First-principles data

[r2SCAN] ilmenite-type NaNbO3 (R-3): surface energy weighted by Wulff facet area fractions = 0.64 J/m2, fraction of the Wulff shape covered by the predominant {hkl} family = 35 %, flatness of the equilibrium crystal shape = 1.73, particle elongation (Gibbs–Wulff construction) = 1, equilibrium crystal shape (ECS) sphericity Ψ = 0.88, formation energy E_f of 5 nm NPs = -2.671 eV atom⁻¹
[r2SCAN] Hf₈N (Pnnm), (012)-oriented surface: work function Φ = 3.48 eV
[r2SCAN] NH₄Mg₃AlSi₃O₁₀(OH)₂ (P2₁): formation enthalpy = -2.36 eV atom⁻¹
[the study of doping limits (r2SCAN, against HSE06's band edges)] K3V(O2)4 (I-42m): depth of the n-type pinning level below the bottom of the conduction band = 1.37 eV
[r2SCAN+rVV10] Ba₂O (P-3m1), (10-13)-oriented surface (remark: perhaps lowered by a distortion): surface energy per unit area = 0.44 J/m2
[r2SCAN+rVV10] SrAl2Te4 (P4/nbm): mass per unit volume = 4.68 g/cm3, decomposition energy (negative if stable) = -40 meV/atom, atomization energy per atom = 3.76 eV atom⁻¹
[HSE06+D3] PtP₄F₁₂ (I-43m): volume per atom = 16.2 Å³ per atom
[r2SCAN] Nd₁₅Bi₂O₄(AsO₄)₁₅ (P1): formation enthalpy = -2.45 eV atom⁻¹
[r2SCANh] AuGaO₂ (P6₃/mmc): volume per atom = 11.9 Å³ per atom
[r2SCAN] Ta₄GaC₃ (P6₃/mmc), dilute limit of Cu doping: enthalpy of solution of Cu = 0.17 eV, solution enthalpy ΔH_sol of Cu at the solid solubility limit = 0.22 eV, misfit volume of Cu = -1.3 Å^3, ΔH_sol(saturation) − ΔH_sol(elemental reference) = 0.05 eV
[r2SCAN+rVV10] ScSbO4 (P21/c): volume per atom = 11.7 Å³ per atom
[r2SCAN] La₂BC (C2/m), (001)-oriented surface: work function Φ = 3.03 eV
[r2SCAN] Pd₃Cu₃Zn₂Al₄ (P-3m1): formation enthalpy = -0.50 eV atom⁻¹
[HSE06] MgTa2O6 (Pbcn): calculated smallest direct band-gap energy E_g,dir = 4.85 eV; vs experiment: MgTa2O6 (P42/mnm): optical gap = 4.28 eV (at an unstated temperature, from the absorption edge in transmission, on a single crystal)
[r2SCAN] Ca₄Ga₇AlO₁₆ (Pm): compression modulus = 192 GPa
[HSE06] Na₂Ti₄O₉ (P-1): calculated band-gap energy = 4.95 eV
[r2SCAN] ScPt7 (Fm-3m), elements: metals: minimum site-exchange energy of two unlike atoms = 0.10 eV
[r2SCAN] BaLa₄Si₃ (I4/mcm): volume per atom = 29.5 Å³ per atom
[r2SCAN] Na2SiO3 (Cmc21): shear modulus of elasticity = 38 GPa, E = 95 GPa
[r2SCAN] B19 MoPt, (001)-oriented surface: work function Φ = 5.15 eV
[r2SCAN] Bi4Ti3O12 (I4/mmm): formation enthalpy = -2.23 eV atom⁻¹
[r2SCAN+rVV10] BeAlZr₂Te₂ (Amm2), (001)-oriented surface: surface energy per unit area = 0.21 J/m2
[r2SCAN] LiMg₂AlS₄ (Pmn2₁): optical dielectric constant calculated with r2SCAN = 3.84
[r2SCAN+rVV10] Ta₁₁W₅Sn (P4/nmm), (001)-oriented surface: work function Φ = 4.46 eV
[r2SCAN] Mg₃Co₂ (P4₁32): volume per atom = 15.6 Å³ per atom
[r2SCAN] Cu2CdSiS4 (Pc): magnetization M = 0.00 μB per atom
[PBEsol] YbRh₂Ge₂ (P4/nmm), (102)-oriented surface: surface energy per unit area = 1.45 J/m2
[r2SCAN] CaAuC₄ (Pmma): compression modulus = 97 GPa
[a learned potential, on slabs that it relaxed and DFT didn't] Na₂Pd₅AlI₂Cl₂ (I4/mmm), face: (0 0 1): area-weighted surface energy of the Wulff shape (MLIP-relaxed slabs, no DFT relaxation) = 0.20 J/m2, relative area of the predominant {hkl} family on the equilibrium crystal shape (ECS), from MLIP-optimized slabs without DFT reoptimization = 81 %, Wulff shape flatness (MLIP-relaxed slabs, no DFT relaxation) = 7.76, Wulff shape elongation (MLIP-relaxed slabs, no DFT relaxation) = 1, sphericity Ψ of the Wulff construction from slabs optimized with a machine-learned interatomic potential and not with DFT = 0.50, {001} contribution to the surface area of the equilibrium crystal shape (ECS), from slabs optimized with an ML potential rather than DFT = 81 %
[r2SCAN+rVV10] SrPb₂S₃ (Immm), neutral missing sulfur atom: change in net spin moment caused by a single vacancy = 0.00 μB
[r2SCAN] OsSbO₄ (C2/c): particle elongation (Gibbs–Wulff construction) = 1.13, fraction of the Wulff shape covered by the predominant {hkl} family = 36 %, equilibrium crystal shape (ECS) sphericity Ψ = 0.88
[r2SCAN+rVV10] ordered Cd₀.₇₅Zn₀.₂₅Te (P6₃mc): formation enthalpy = -0.51 eV atom⁻¹